{"compound": "HfZrN₂", "space_group": "P4/mmm", "method": "PBE", "volume per atom [Å³/atom]": 11.9}
{"compound": "Tl₂SnSe₃", "space_group": "P1̄", "method": "PBE", "me* [m₀]": 0.27}
{"compound": "AuPdSn₂", "space_group": "P3̄m1", "method": "PBEsol", "E_form [eV atom⁻¹]": -0.41}
{"compound": "InAuSb₂", "space_group": "P3m1", "method": "SevenNet-l3i5 (machine-learned potential)", "remark": "doubtful: it relaxed to a cell whose proportions differ from the given one's by over 8%", "volume per atom [Å³/atom]": 33.6}
{"compound": "In₂PAs", "space_group": "P4̄m2", "method": "PET-OMat-S (machine-learned potential)", "volume per atom [Å³/atom]": 28.0}
{"compound": "CsRbH₂", "space_group": "P4/mmm", "method": "PBEsol", "Debye characteristic temperature from elastic data [K]": 195.2}
{"compound": "GeSiCSn", "space_group": "R3m", "system": "+1% uniaxial strain along [0001]", "method": "PBEsol", "electronic DOS in a window of about ±0.2 eV centered on the Fermi energy [states/eV per atom]": 0.058, "total energy per atom referenced to zero strain [meV atom⁻¹]": 1.152, "stress along the uniaxial loading direction (positive for tension) [GPa]": 2.054}
{"compound": "L11 NiCu", "space_group": "R-3m", "method": "MEAM (force field)", "ΔE (vs. P4/mmm phase) [meV atom⁻¹]": -6.07}
{"compound": "SrZrO3", "space_group": "Imma", "system": "-0.8% biaxial strain in the (001) plane", "method": "PBE", "volume per atom [Å³/atom]": 14.0, "measured": "unstrained SrZrO3 (Pnma): volume = 13.79 Å³/atom (diffraction)"}
{"compound": "Ti₂WCN₂", "space_group": "P3m1", "method": "PBE", "electronic DOS in a window of about ±0.2 eV centered on the Fermi energy [states/eV per atom]": 0.450}
{"compound": "CuPt-ordered InGaP₂", "system": "-0.75% biaxial strain in the (0001) plane", "method": "PBE", "calculated minimum direct band gap [eV]": 0.569, "measured": "unstrained InGaP2 (R3m): band gap = 1.8 eV (spontaneously ordered sample, approximate value)"}
{"compound": "TiWCo4", "space_group": "F-43m", "system": "-3% uniaxial strain along [110]", "method": "revTPSS", "net magnetic moment μ [μB per atom]": 0.34}
{"compound": "PbCaTi₂O₆", "space_group": "P4/mmm", "method": "PBEsol", "calculated E_gap [eV]": 1.85}
{"compound": "zinc-blende BP", "space_group": "F-43m", "method": "LDA", "volume per atom [Å³/atom]": 11.4, "measured": "volume = 11.77 Å³/atom (diffraction)"}
{"compound": "zirconium silicate (ZrSiO₄)", "space_group": "P4/nbm", "system": "+3% shear strain between [100] and [001]", "method": "rSCAN", "calculated E_gap [eV]": 3.86, "measured": "unstrained ZrSiO4 (body-centred tetragonal, I41/amd): band gap = 6.5 eV (approximate)"}
{"compound": "Hf₂ZrNb₂N₅", "space_group": "R3̄m", "system": "-2% biaxial strain in the (0001) plane", "method": "PBE", "length of lattice vector a [Å]": 3.111, "cell length c [Å]": 39.89, "density [g cm⁻³]": 10.49, "average distance from each atom to its closest neighbor [Å]": 2.224, "shortest N–X distance (X in the first shell) [Å]": 2.211, "longest N bond length in the first coordination shell [Å]": 2.302}
{"compound": "tetragonal strontium stannate", "method": "PBEsol", "static dielectric constant κ": 19.9, "measured": "SrSnO3 (perovskite, Pnma): static permittivity = 18 (ceramic, 293 K, at 1 MHz)"}
{"compound": "NbW", "space_group": "I4₁/amd", "method": "AM05", "remark": "doubtful: it includes the strain energy of another functional's geometry", "relative energy vs. Cmmm ordering [meV atom⁻¹]": 0.470}
{"compound": "CaZn₂S₂Te", "space_group": "Imm2", "method": "PBE", "mh* (harmonic average over directions) [m₀]": 0.863}
{"compound": "iron(II) selenate (FeSeO₄)", "space_group": "Cmcm", "method": "HSE06", "remark": "not the ground state", "net magnetic moment μ [μB per atom]": 0.33}
{"compound": "cesium magnesium bromide (CsMgBr₃)", "space_group": "P6₃/mmc", "method": "r2SCAN", "static dielectric constant κ": 7.8}
{"compound": "fluorite-type Al₂Cu", "system": "-2% biaxial strain in the (001) plane", "method": "EAM (force field)", "lowest q = 0 optical phonon frequency ν_opt (minus sign if imaginary) [cm-1]": 322.2}
{"compound": "MgScAlO₄", "space_group": "R3m", "system": "+1.5% biaxial strain in the (0001) plane", "method": "PBE", "length of lattice vector a [Å]": 3.318, "cell length c [Å]": 24.75, "density [g cm⁻³]": 3.383, "average distance from each atom to its closest neighbor [Å]": 1.947, "shortest Al–X distance (X in the first shell) [Å]": 1.849, "longest Al bond length in the first coordination shell [Å]": 1.916}
{"compound": "InGe₂SbS₅", "system": "nanosheet", "method": "PBE", "calculated minimum direct band gap [eV]": 0.894}
{"compound": "Ag3CuCo2Sn2", "space_group": "Amm2", "system": "+3% uniaxial strain along [100]", "method": "LDA", "net magnetic moment μ [μB per atom]": 0.26}
{"compound": "černýite (copper cadmium tin sulfide)", "method": "r2SCAN", "volume per atom [Å³/atom]": 21.2}
{"compound": "Ge₂As₂Te₅", "space_group": "P3m1", "system": "P3m1 order with 14% unlike pairs", "method": "LDA", "electronic DOS in a window of about ±0.4 eV centered on the Fermi energy [states/eV per atom]": 0.296}
{"compound": "cubic cesium lead bromide", "method": "PBEsol", "volume per atom [Å³/atom]": 40.4, "measured": "volume = 40.45 Å³/atom (diffraction)"}
{"compound": "cubic SrNbO₃", "system": "-1.5% biaxial strain in the (001) plane", "method": "PBEsol", "volume per atom [Å³/atom]": 12.8, "measured": "unstrained SrNbO3 (Pnma): volume = 13.07 Å³/atom (diffraction)"}
{"compound": "CdZnCl₄", "space_group": "C2/m", "method": "MACE-MPA-0+D3(BJ) (machine-learned potential)", "volume per atom [Å³/atom]": 23.0}
{"compound": "W2MoO9", "space_group": "Cmmm", "method": "r2SCAN", "remark": "doubtful: it includes the strain energy of another functional's geometry", "E_form [eV atom⁻¹]": -2.19}
{"compound": "2H-WSe2", "space_group": "P63/mmc", "system": "at 6 GPa", "method": "optB88-vdW", "lowest q = 0 optical phonon frequency ν_opt (minus sign if imaginary) [cm-1]": 37.85}